DFT results

* hexagonal-diamond Ge: PBEsol average volume per atom 22.9 Å3/atom [observed: Ge (Fd-3m): volume 22.64 Å³/atom (298 K, diffraction)]
* ordered Sc<sub>0.5</sub>Al<sub>0.5</sub>N(110) surface [No. 123], 6.5-Å-thick slab: PBE computed energy gap 1.20 eV